Calculated properties

At the r²SCAN+U level, GdNiO₂ (No. 12) shows a ρ_calc of 6.41 g/cm³ and a formation energy with respect to competing phases of 297 meV/atom. According to r²SCAN+rVV10, the (110) surface of Ga4AsP3 (P-43m) has a surface energy γ of 1.00 J m⁻². At the r²SCAN+rVV10 level, Sr₂Ru₃O₈ (No. 12) shows a shear modulus of 36 GPa and a Young's modulus of 98 GPa. According to DFT (r2SCAN), Cu₂Ta₄O₁₁(101̄) (No. 15) has a surface energy γ of 1.02 J m⁻². At the DFT (r2SCAN) level, NiRu₂Os₇Cu₆Zn₂H₂ (No. 156) shows a bulk elastic modulus of 232 GPa. According to DFT (r2SCAN), Pt₂AsP₃ (No. 4) has a ρ_calc of 9.52 g/cm³, a formation energy with respect to competing phases of 19 meV/atom and an E_coh of 4.78 eV per atom. At the DFT (r2SCAN) level, Ta3WNi2N (Fd-3m) shows a cell volume per atom of 13.4 Å³/atom. According to r²SCAN+rVV10, GeAs₂Se₄(120) (No. 84) has a surface energy γ of 0.32 J m⁻². According to DFT (r2SCAN), Hf₁₂Co₁₅Al₃₂ (No. 123) has a ρ_calc of 7.58 g/cm³, a formation energy with respect to competing phases of 0 meV/atom, an E_coh of 4.98 eV per atom and a D(EF) of 0.48 per eV per atom. According to DFT (r2SCAN), CoNi(101̄1) (No. 166) has a surface energy γ of 2.50 J m⁻². At the DFT (r2SCAN) level, Bi₂Re₃O₁₂ (No. 164) shows a shear modulus of 38 GPa and a Young's modulus of 98 GPa. At the the study of adsorption in HSE06+D4 (starting from r²SCAN's structures) level, CuAlSi₂P₄(100) (No. 82) (slab: large) (remark: at this coverage) shows a ΔE_ads of H (HSE06-D4) of -0.15 eV. According to an optimally tuned hybrid (PBE-based), BaH2S4 (P21) has a tuned short-range Hartree–Fock exchange fraction of 35.2 % and a WF spread Ω for the orbital used to tune the hybrid of 7.48 Å². According to DFT (r2SCAN), ScNiP(210) (No. 62) (non-spin-polarized) has a work function of 3.77 eV. According to r²SCAN+rVV10, Zn3SbTe2 (Imm2) has a bulk elastic modulus of 51 GPa. According to DFT (r2SCAN), Ni₂CuSi (No. 123) has a ρ_calc of 8.01 g/cm³, an E_coh of 4.76 eV per atom and a D(EF) of 0.413 per eV per atom. At the DFT (r2SCAN) level, Ta2WAu (P42/mmc) shows a ρ_calc of 18.06 g/cm³, a formation energy with respect to competing phases of 240 meV/atom, an E_coh of 6.74 eV per atom and a D(EF) of 0.96 per eV per atom. According to DFT (r2SCAN), Ti2W2N5 (P-3m1) has a bulk elastic modulus of 135 GPa. At the hybrid DFT (HSE06) level, Li₂₃Zr₁₂N₂₃ (No. 146) shows a computed electronic band gap of 1.87 eV. According to r²SCAN, against HSE06's band edges, the Hᵢ defect in Ba₂P₇Br (No. 11) has an EC − ED of 1.03 eV, an energy of the defect's acceptor level (E_VBM = 0) of 1.29 eV and a depth of the defect's deepest level from the nearer band edge of 1.03 eV. According to DFT (r2SCAN), Ba₂₄Zr₂TaMoO₃₂ (No. 123) has a shear modulus of 40 GPa and a Young's modulus of 103 GPa. When CoO (Fm-3m) is measured, the volume is 9.71 Å³/atom (diffraction). At the r²SCAN+U+rVV10 level, zinc-blende CoO (F-43m) shows a cell volume per atom of 11.7 Å³/atom. According to r²SCAN, against HSE06's band edges, the Hᵢ defect in Cu₃Cd₂Al₃Te₆Se₂ (No. 3) has an EC − ED of 0.93 eV, an energy of the defect's acceptor level (E_VBM = 0) of 0.77 eV, a depth of the defect's deepest level from the nearer band edge of 0.77 eV and a defect formation energy of interstitial hydrogen in the +1 charge state for EF at the top of the valence band of 0.98 eV. According to revTPSS, W₃Ni₄Pt₂ (No. 71) has a computed electronic band gap of 0.00 eV. At the DFT-PBEsol level, AgAsSe₂ (No. 2) shows a ρ_calc of 5.94 g/cm³ and a formation energy with respect to competing phases of 43 meV/atom. At the DFT (r2SCAN) level, the (101) surface of Sm5NiBi2 (I4/mcm) shows a work function of 2.94 eV. According to DFT (r2SCAN), Lu₃Mg₂GaHf₂O₁₂ (No. 142) has a total magnetic moment per atom of 0.00 μ_B/atom. At the DFT (r2SCAN) level, Y₂MgNSe₂F(112̄) (No. 11) shows a molecular H₂ adsorption energy (DFT, r2SCAN) of -0.16 eV. According to DFT (r2SCAN), Fe₂PdCu(211) (No. 99) has a surface energy γ of 2.03 J m⁻². According to DFT (r2SCAN), Pd₁₅B₂ (No. 143) has a cell volume per atom of 14.2 Å³/atom. According to DFT (r2SCAN), NiPSe (No. 60) has a cell volume per atom of 17.8 Å³/atom. At the DFT (r2SCAN) level, Ac3GeN (Pm-3m) shows an enthalpy of formation of -0.78 eV per atom.